BiSb3STeSe4 (Cm); MACE-MPA-0 (machine-learned potential) (remark: doubtful: it includes the strain energy of another functional's geometry); E_f: -0.21 eV per atom
C54 TiSi2 (Fddd); r2SCAN; E_f: -0.53 eV per atom [experiment: formation enthalpy = -42.9 kcal/mol (298 K)]
GST124 (GeSb2Te4) (R3m); optB88-vdW; E_f: -0.12 eV per atom [experiment: GeSb2Te4 (phase not stated): formation enthalpy = -92 kJ/mol]
HfTiO4 (P21/m); PBE (remark: doubtful: it includes the strain energy of another functional's geometry); E_f: -3.16 eV per atom [experiment: HfTiO4 (orthorhombic alpha-PbO2 type, disordered, Pbcn): formation enthalpy = -2034 kJ/mol, or -3.513 eV/atom (powder, 298 K, oxide-melt solution calorimetry with tabulated oxide enthalpies)]
alpha-TiO (C2/m); PBEsol; E_f: -2.67 eV per atom [experiment: formation enthalpy = -542.7 kJ/mol (monoclinic, 298 K)]
Ge2BiSb3Te8 (Pm), 2D sheet, 1L; rSCAN (remark: doubtful: it includes the strain energy of another functional's geometry); E_f: -0.10 eV per atom
Al-Cu compound AlCu (P-6m2); PET-MAD-S 1.6 (machine-learned potential); E_f: -0.13 eV per atom [experiment: AlCu (η2, C2/m): formation enthalpy = -0.207 eV/atom]
CIPSe (CuInP2Se6) (P-31c); PBE+D3(BJ); E_f: -0.19 eV per atom
Zr2CN (R-3m); PBEsol; E_f: -1.50 eV per atom
Hg3Zn3TeS2Se3 (P31m); PBEsol; E_f: -0.38 eV per atom
Ag3SbSe3 (R3c); PBE; E_f: -0.13 eV per atom
CaPb3I8 (P-3m1); LDA (remark: doubtful: it includes the strain energy of another functional's geometry); E_f: -1.20 eV per atom
ordered Nb0.5Ta0.5O2 (Cm); PBE+D3(BJ); E_f: -2.27 eV per atom
CuAl2-type Ta2Ni; PET-OMat-S (machine-learned potential); E_f: -0.24 eV per atom
1T-HfSe2 (P-3m1), sheet, 1 layer; MACE-MPA-0+D3(BJ) (machine-learned potential); E_f: -1.27 eV per atom
CoNi2PdSi8 (cobalt nickel palladium silicide) (Pmm2); PBEsol; E_f: -0.46 eV per atom
TiAl (P-6m2); MACE-MPA-0 (machine-learned potential); E_f: -0.26 eV per atom [experiment: TiAl (P4/mmm): formation enthalpy = -70.2 kJ/mol, or -0.3638 eV/atom]
ordered HgS0.5Te0.5 (R3m); MACE-MPA-0 (machine-learned potential); E_f: -0.13 eV per atom
YSc2Al3N6 (P2/m); PBE; E_f: -1.28 eV per atom
ordered W0.5Mo0.5 (P2/m); SevenNet-0 (machine-learned potential); E_f: -0.02 eV per atom
Sb4Se2STe3 (Cm); PBEsol; E_f: 0.03 eV per atom
AgBP2S6 (C2); r2SCAN+rVV10; E_f: -0.24 eV per atom
CrTiHfN3 (chromium titanium hafnium nitride) (I4mm); MACE-MPA-0 (machine-learned potential); E_f: -1.35 eV per atom
WMoGeSi3 (Amm2); PBEsol; E_f: -0.41 eV per atom
Ba2TiNbS6 (barium titanium niobium sulfide) (P-3m1); LDA; E_f: -1.76 eV per atom
copper gallium sulfide (CuGaS2) (Pmn2_1); PBE+D3 (remark: doubtful: it includes the strain energy of another functional's geometry); E_f: -0.60 eV per atom
W6MoN7 (tungsten molybdenum nitride) (P-6m2); PBEsol; E_f: -0.32 eV per atom
cadmium metastannate (CdSnO3) (C2/m); optB88-vdW; E_f: -1.52 eV per atom
Ag2Ga2Se3S (C2); rSCAN (remark: doubtful: it includes the strain energy of another functional's geometry); E_f: -0.56 eV per atom
SnGe3Si2N8 (Pm); LAK (remark: doubtful: it includes the strain energy of another functional's geometry); E_f: -0.40 eV per atom
lithium oxide (Li2O) (Fm-3m); SevenNet-0 (machine-learned potential); E_f: -1.83 eV per atom [experiment: formation enthalpy = -142.6 kcal/mol, or -2.061 eV/atom (anti-fluorite, 298 K)]
Ti2CN (R-3m); PBE (remark: doubtful: it includes the strain energy of another functional's geometry); E_f: -1.38 eV per atom